Simulation summary

formula, space group, case, method, remark, result, measured
Al5P3AsSb, R3m, -, r2SCAN+SOC, -, volume per atom 23 Å3/atom, -
Al₄Pt₂RhMo, P4mm, -, PET-OMat-S (machine-learned potential), without LO-TO splitting, highest phonon wavenumber at q = 0 (without LO–TO splitting) 350 cm^-1, -
Zr₂HfSe₃S₃, P1, -, r2SCAN+D3(BJ), -, hole conductivity effective mass (directional harmonic mean) 0.656 mₑ; highest Γ-point phonon frequency of the simulation cell 308.9 cm^-1; mixing energy relative to HfZr₂Se₆ and HfZr₂S₆ in the P3̄1m structure 2.080 meV atom⁻¹, -
BiAl₂SbTe₄, P2/m, at 2 GPa, hybrid DFT (HSE06), -, lowest ω_opt(Γ) (< 0 if imaginary) -37.68 cm^-1, -
Sn₃Ge₂SiN₈, R3m, at 3 GPa, optPBE-vdW, -, volume per atom 11 Å3/atom, -
Zn₂Cu₂MgO₅, R3m, on the lattice of MgCd2Zn2O5, hybrid DFT (HSE06), "doubtful: a missing or small moment may come from starting with too little spin, or none", calculated energy band gap 0.0 eV, -
ordered In₀.₇₅Ga₀.₂₅P, Pmm2, -, r2SCAN+D4, -, formation energy per atom -0.4 eV per atom, -
ZnMgNaKP₂, Pmm2, -, DFT (LDA), -, mixing energy relative to KNaMg₂P₂ and KNaZn₂P₂ in the P4mm structure -2.632 meV atom⁻¹, -
potassium tellurite (K₂TeO₃), P321, -, DFT (r2SCAN), -, hole conductivity effective mass (directional harmonic mean) 3.030 mₑ, -
Ruddlesden-Popper ZrBa₂O₄, -, -4.5% biaxial strain in the (001) plane, rigid-ion Morse (force field), -, strain-induced change in total energy 77.54 meV atom⁻¹; ⟨σ_∥⟩ (tension positive) -18.30 GPa, -
Nb₂Ti₂SeS, Imma, +2.25% shear strain between [010] and [001], HSE12s, -, calculated energy band gap 0.0 eV, -
Ta2MoN3, P-62c, -, DFT (LDA), -, volume per atom 11 Å3/atom, -
NbBiPb₂O₆, P4/mmm, -, DFT (r2SCAN), -, mass per unit volume 8.878 g/cc; average nearest-neighbour interatomic distance 2.234 Å; unit-cell parameter a 4.239 Å; unit cell dimension c 8.453 Å; average of the 6 shortest interatomic distances from the Bi site 2.183 Å, -
CuZn₂Au₆, P1̄, -, PET-MAD-S 1.6 (machine-learned potential), doubtful, formation energy per atom -0.1 eV per atom, -
scheelite zirconium germanate, -, -, B1WC, -, calculated energy band gap 5.6 eV, -
γ-tellurium dioxide, -, -1.2% uniaxial strain along [100], AM05, -, volume per atom 16 Å3/atom, unstrained TeO2 (P212121): volume = 15.23 Å³/atom (diffraction)
LiRuCl6, R-3, -, DFT (r2SCAN), not the ground state, volume per atom 23 Å3/atom, -
La₂Rb₂SSe₃, P3m1, on the lattice of Cs2La2SSe3, DFT (PBEsol), -, calculated energy band gap 2.2 eV, -
ZnFeCo₂, P4/mmm, -, DFT (PBEsol), -, volume per atom 11 Å3/atom, -
La₂AsTe, P4/mmm, -, DFT (PBEsol), -, θ_D from elastic constants 249.4 K, -
PtLaAl, P4/nmm, -, DFT (PBEsol), -, lowest ω_opt(Γ) (< 0 if imaginary) 55.43 cm^-1; phonon resistivity ρ_ph perpendicular to c at T = 300 K 43.26 μΩ·cm; 300 K lattice-scattering resistivity along c 72.93 μΩ·cm; total EPC strength λ 1.056; electronic MFP λ_e (T = 300 K) 3.288 nm, -
GaPtZr, P6₃/mmc, -, DFT (r2SCAN), -, average DOS within approximately ±0.2 eV of the Fermi level 0.518 states/eV per atom, -
WVS2Se2, P-6m2, -, r2SCAN+D3(BJ)+SOC, -, largest atomic spin magnetic moment 1.065 μB; largest orbital moment magnitude on any atom 0.006 μB, -
IrAlO4, Cmmm, -, WC, -, formation energy per atom -1.7 eV per atom, -
YMg2SbO6, R3, -, SevenNet-0 (machine-learned potential), -, formation energy per atom -2.5 eV per atom, -
GaBNP, P3m1, at 8 GPa, DFT (LDA), -, calculated lowest direct bandgap 0.634 eV, -
TlBa₂SbO₆, I4/m, at 4 GPa, HSE12s+SOC, -, volume per atom 14 Å3/atom, -
CdPd₂Pt, P4/mmm, -, DFT (PBEsol), -, lowest ω_opt(Γ) (< 0 if imaginary) 119.4 cm^-1, -
Zr₂YMgC, P4/mmm, -, PET-OMAD-S (machine-learned potential), without LO-TO splitting, highest phonon wavenumber at q = 0 (without LO–TO splitting) 497 cm^-1, -
Ga₃AlSe₄F₄, P3m1, -, PBEsol+D3, -, average electron effective mass 0.22 mₑ, -
Bi₃S₃O₂, I4/mmm, +2.4% biaxial strain in the (001) plane, r2SCAN+D3(BJ), -, lowest ω_opt(Γ) (< 0 if imaginary) -65.25 cm^-1, -
Sr₃BSbO₃, P6₃/mmc, -, DFT (PBEsol), -, Voigt–Reuss–Hill shear modulus 37.48 GPa; polycrystalline Young's modulus (Hill) 92.15 GPa; C11 126.5 GPa; C12 37.55 GPa; C13 27.74 GPa, -